DFT (PBEsol) gives CoIrAl2 (space group P4/mmm) (1/1 SL) a mass per unit volume of 10.26 g/cm^3, a mean nearest-neighbour distance of 2.498 Å, a lattice parameter a of 2.921 Å, a c of 5.790 Å, a mean Co–neighbor distance (8 nearest neighbors) of 2.473 Å and a mean Ir–neighbor distance (8 nearest neighbors) of 2.574 Å. DFT (PBEsol) predicts that Ce2Se2BrCl (space group P-4m2) (1/1 SL) has a mass per unit volume of 6.325 g/cm^3, a mean nearest-neighbour distance of 2.944 Å, a lattice parameter a of 4.323 Å, a c of 7.775 Å, a mean Cl–neighbor distance (8 nearest neighbors) of 3.029 Å and a mean Br–neighbor distance (8 nearest neighbors) of 3.029 Å. DFT (r2SCAN) predicts that BaCa2SnO (space group P4/mmm) has a mass per unit volume of 4.453 g/cm^3, a mean nearest-neighbour distance of 2.732 Å, a lattice parameter a of 4.998 Å, a c of 5.259 Å and a mean Ca–neighbor distance (2 nearest neighbors) of 2.499 Å. hybrid DFT (HSE06) predicts that ST12 elemental silicon has a mass per unit volume of 2.590 g/cm^3, a mean nearest-neighbour distance of 2.359 Å, a lattice parameter a of 5.638 Å, a c of 6.797 Å and a mean Si–neighbor distance (4 nearest neighbors) of 2.367 Å. As measured, Si (P43212) has a = 5.67, c = 6.79 Å (nanostructure, selected-area electron diffraction). As measured, Si (diamond cubic, Fd-3m) has a density of 2329 kg/m³ (298 K). DFT (r2SCAN) predicts that SrCaPt4Sb4 (space group P4/nmm) (2/2 SL) has a mass per unit volume of 10.04 g/cm^3, a mean nearest-neighbour distance of 2.802 Å, a lattice parameter a of 4.671 Å, a c of 21.15 Å, a mean Sr–neighbor distance (18 nearest neighbors) of 3.603 Å and a mean Ca–neighbor distance (18 nearest neighbors) of 3.579 Å. DFT (r2SCAN) gives TaNbWAl (space group P4/mmm) (2/2 SL) a mass per unit volume of 11.94 g/cm^3, a mean nearest-neighbour distance of 2.796 Å, a lattice parameter a of 3.336 Å, a c of 12.11 Å, a mean Ta–neighbor distance (14 nearest neighbors) of 2.985 Å and a mean Nb–neighbor distance (14 nearest neighbors) of 2.990 Å. DFT (r2SCAN) predicts that PtRhIn4 (space group Pmmn) (2/2 SL) has a mass per unit volume of 9.720 g/cm^3, a mean nearest-neighbour distance of 2.737 Å, a lattice parameter a of 4.517 Å, a cell parameter along the b axis of 6.374 Å, a c of 8.987 Å and a mean Rh–neighbor distance (8 nearest neighbors) of 2.740 Å. DFT (r2SCAN) predicts that In8TeSeS2 (space group Pmm2) (2/2 SL) has a mass per unit volume of 6.111 g/cm^3, a mean nearest-neighbour distance of 2.878 Å, a lattice parameter a of 4.127 Å, a cell parameter along the b axis of 6.109 Å, a c of 25.64 Å and a mean Se–neighbor distance (6 nearest neighbors) of 2.927 Å.